Compound & Space group & System & observed & Theory & Remark & Result \\
\hline
orthorhombic platinum silicide & Pnma, No. 62 & - & - & WC & - & near-Fermi-level density of states (DOS, window half-width ≈ 0.2 eV) 0.223 states/eV per atom \\
wurtzite boron nitride & - & at 8 GPa & BN (w-BN, P63mc) at ambient pressure: a = 2.55, c = 4.213 Å (298 K, X-ray structural analysis); BN (wurtzite, P63mc) at ambient pressure: density 3.49 g/cm³ (calculated from X-ray data) & PBEsol & - & lattice constant a 2.526 angstrom; c-axis length 4.178 angstrom; D$_{calc}$ 3.571 g cm⁻³; average nearest-neighbor distance 1.550 angstrom; smallest first-neighbour distance of nitrogen 1.550 angstrom; maximum distance from N to its first-shell neighbors 1.564 angstrom \\
CsCl-type AuLu & - & - & - & PBEsol & - & near-Fermi-level density of states (DOS, window half-width ≈ 0.2 eV) 0.483 states/eV per atom; Fermi velocity averaged over the Fermi surface 7.157 10⁵ m/s; polycrystalline shear modulus in the Voigt-Reuss-Hill approximation 40.34 GPa; VRH Young's modulus 107.7 GPa; stiffness matrix element C11 149.8 GPa; stiffness matrix element C12 88.01 GPa \\
wurtzite cadmium sulphide & - & - & band gap 2.42 eV (hexagonal) & r²SCAN & - & calculated energy gap 1.52 eV \\
scandium indium nitride ScInN$_2$ & P4/mmm, No. 123 & - & - & PBEsol & without LO-TO splitting & highest phonon wavenumber at q = 0 (without LO–TO splitting) 507 1/cm \\
L12 GeNi$_3$ & - & at 4 GPa & - & r²SCAN & without LO-TO splitting & highest phonon wavenumber at q = 0 (without LO–TO splitting) 309 1/cm \\
AsB$_2$N & P-4m2, No. 115 & - & - & LDA & - & polycrystalline shear modulus in the Voigt-Reuss-Hill approximation 183.6 GPa; VRH Young's modulus 429.4 GPa; highest Gamma-point phonon wavenumber of the calculated cell 953.3 1/cm; BN–BAs mixing energy (F-43m endmembers as reference) 722.8 meV per atom; VRH Poisson's ratio 0.170; longitudinal wave velocity of the polycrystalline aggregate 9.653 km/s \\
ceria (CeO2) & Fm-3m & -1.5% biaxial strain in the (001) plane & - & MS2 & - & strain energy 8.327 meV per atom; avg. in-plane stress (+ = tension) -6.356 GPa \\
CsCl-type CaCd & - & - & - & PBEsol & - & stiffness matrix element C44 32.75 GPa; free-carrier plasma energy averaged over all directions 6.148 eV; directionally averaged resistivity–mean free path product 10.66 10⁻¹⁶ Ω m²; VRH Poisson's ratio 0.258; longitudinal wave velocity of the polycrystalline aggregate 3.665 km/s; transverse wave speed c$_T$ in a polycrystalline solid 2.093 km/s \\
LiAg & P4/mmm & - & - & r2SCAN+D4 & doubtful: the cell and its end members may not have kept one structure & mixing energy relative to Li and Ag in the Fm-3m structure -149.3 meV per atom \\
HfPtSi & F-43m & +1.5% biaxial strain in the (111) plane, other dimensions held & - & PBEsol & - & average nearest-neighbor distance 2.624 angstrom; smallest first-neighbour distance of silicon 2.618 angstrom; maximum distance from Si to its first-shell neighbors 2.655 angstrom \\
W2BSi & P-6m2 & on the lattice of W2CSi & - & r²SCAN & - & ρλ perpendicular to the c-axis 12.09 10⁻¹⁶ Ω m²; c-axis resistivity–mean free path product 5.665 10⁻¹⁶ Ω m² \\
sodium & Im-3m, No. 229 & - & volume 37.71 Å³/atom (5 K, diffraction) & PBEsol & - & mean atomic volume 36.3 A^3/atom \\
Ni-Ag-Sn compound Ni$_2$AgSn & Fm-3m, No. 225 & - & - & PBEsol & - & mean atomic volume 14.1 A^3/atom \\
CMoNNb & P3m1, No. 156 & - & - & PBEsol & - & formation energy from the elements -0.69 eV per atom \\
Ag-Al compound AgAl$_3$ & Pm-3m, No. 221 & - & - & PBEsol & - & D$_{calc}$ 4.777 g cm⁻³; average nearest-neighbor distance 2.852 angstrom; lattice constant a 4.034 angstrom; mean bond length between the Ag site and its 12 nearest neighbours 2.852 angstrom \\